Q: What does DFT (r2SCAN) give for Sc$_{3}$BSb [Pm$\bar{3}$m]?
A: The density is 4.48 g/cm³, the cohesive energy is 4.92 eV/atom and the states at Fermi level is 0.51 per eV per atom.

Q: What does DFT (PBEsol) give for LaScCo$_{4}$B$_{4}$ [P4/mmm]?
A: The product of λ and the phonons' mean square energy is 335 meV² and the logarithmic mean energy of the phonons that couple is 27.3 meV.

Task: estimate the DFT (r2SCAN) result for Pd2AgH2 [I4/mmm].
Answer: volume 11 Å³ per atom

Task: estimate the DFT (r2SCAN) result for PbBiO$_{2}$Cl [Cmcm] (remark: without LO-TO splitting).
Answer: top optical phonon 540 cm⁻¹

Task: estimate the DFT (PBEsol) result for PdZnBi [F$\bar{4}$3m].
Answer: resistivity at 300 K of a square wire 8 nm wide 25.2 μΩ cm

Task: estimate the r2SCAN+rVV10 result for alpha-ThSi2-type CaSi$_{2}$.
Answer: net moment 0.0 μB per atom

Q: What does DFT (r2SCAN) give for Li2HPO4 [Pmn21]?
A: The hydrostatic piezoelectric coefficient is 10.6 pC/N, the least principal strain coefficient in a field along the polar axis is -6.7 pC/N, the largest piezoelectric shear coefficient is 22.6 pC/N and the largest coupling of a shear thickness vibration is 17.8 %.

Task: estimate the hybrid DFT (HSE06) result for Zn$_{2}$TiO$_{4}$ [Imma].
Answer: volume 11 Å³ per atom
Experiment gives Zn2TiO4 (P4322) a volume of 10.81 Å³/atom (diffraction).

Q: What does r2SCAN+rVV10 give for YCu3Te3 [R-3]?
A: The energy of formation is -0.6 eV per atom.

Task: estimate the DFT (r2SCAN) result for SrTlIn$_{3}$ [I$\bar{4}$m2].
Answer: density 7.03 g/cm³, cohesive energy 2.56 eV/atom and states at Fermi level 0.181 per eV per atom

Task: estimate the DFT (PBEsol) result for BaNiCuP$_{2}$ [I$\bar{4}$m2].
Answer: net moment 0.0 μB per atom

Q: What does DFT (r2SCAN) give for Ir$_{2}$NbGa [I4/mmm]?
A: The spin polarisation of the current, negative for the minority spin is 0.0 %.

Q: What does DFT (r2SCAN) give for Pd5AlI2 [I4/mmm]?
A: The width of the hyperbolic range of photon energy is 0.00 eV, the chroma C* is 8, the lightness L* is 79, the redness a* is -1, the yellowness b* is 8 and the least plasma energy over polarisations is 1.40 eV.

Task: estimate the Boltzmann equation in r2SCAN result for Li$_{6}$O$_{2}$(O$_{2}$) [C2/m] (temperature: 300).
Answer: mean lattice thermal conductivity in r2SCAN at 300 K 7.16 W/(m K), lattice thermal conductivity in its worst direction at 300 K by the Boltzmann equation in r2SCAN 6.08 W/(m K), ratio of the best direction's lattice thermal conductivity to the worst's at 300 K by the Boltzmann equation in r2SCAN 1.35, mean width of the phonons, as a share of their frequency, in r2SCAN at 300 K 3.8 % and share of the lattice thermal conductivity that is tunnelling between modes at 300 K by the Boltzmann equation in r2SCAN 12 %

Task: estimate the DFT (r2SCAN) result for Sr$_{3}$O(O$_{2}$)$_{2}$ [Cm].
Answer: volume 15 Å³ per atom

Q: What does DFT (r2SCAN) give for FeN$_{4}$ [P$\bar{1}$]?
A: The density is 4.99 g/cm³, the energy above competing phases is 572 meV/atom, the cohesive energy is 4.26 eV/atom and the states at Fermi level is 0.08 per eV per atom.